When body-centered cubic Mo (+0.5% [110] uniaxial strain) is calculated with spline MEAM (force field), the volume per atom is 15.9 Å^3/atom. When unstrained Mo (Im-3m) is measured, the volume is 15.57 Å³/atom (diffraction). When orthorhombic Al₃CuNi₂ in Cmmm, No. 65 is calculated with LDA, the volume per atom is 11.7 Å^3/atom. We ran r2SCAN on tetragonal ordered Hf₁.₅Zr₀.₅Pd in P4mm, No. 99 and found that its volume per atom is 19.5 Å^3/atom. We ran PBEsol on orthorhombic ordered CdS₀.₂₅Se₀.₇₅ in Pmn2₁, No. 31 and found that its volume per atom is 27.2 Å^3/atom. When orthorhombic B₂C₂Mg in Pnnm, No. 58 (under 5 GPa) is calculated with r2SCAN, the volume per atom is 8.8 Å^3/atom. When orthorhombic MoSi₆TiW in Fmm2, No. 42 is calculated with PET-MAD-S 1.6 (machine-learned potential), the volume per atom is 13.4 Å^3/atom. When rhombohedral Cd₂Mg₂Te₅Zn in R3m, No. 160 is calculated with r2SCAN+D3(BJ)-ATM, the volume per atom is 32.8 Å^3/atom. We ran r2SCAN+SOC on monoclinic C₃Ge₂Si₄Sn in Cm, No. 8 and found that its volume per atom is 15.1 Å^3/atom. When monoclinic Ag₃BiS₄ in C2/m, No. 12 is calculated with r2SCAN, the volume per atom is 20.7 Å^3/atom. When tetragonal AgBiBr₂Cl₄Fr₂ in I4/mmm, No. 139 is calculated with r2SCAN, the volume per atom is 33.7 Å^3/atom. When cubic AlF₆Sr in Fm3̄m, No. 225 (ε_biax = +2.4% in the (001) plane) is calculated with PBEsol, the volume per atom is 19.3 Å^3/atom. We ran PBEsol on rhombohedral CdMgSSe in R3m, No. 160 and found that its volume per atom is 25.3 Å^3/atom. When monoclinic Ge₂P₆SiZn₃ in C2, No. 5 is calculated with LDA, the volume per atom is 18.9 Å^3/atom. When rhombohedral BaF₆Ni in R3̄m, No. 166 (+2% [11̄00] uniaxial strain) is calculated with WC, the volume per atom is 13.6 Å^3/atom. When trigonal Cu₄SSeTe₂ in P3m1, No. 156 is calculated with MACE-MPA-0 (machine-learned potential), the volume per atom is 22.4 Å^3/atom. When tetragonal IrMo₂Ni in P4/mmm, No. 123 is calculated with PET-OMAD-S (machine-learned potential), the volume per atom is 13.7 Å^3/atom.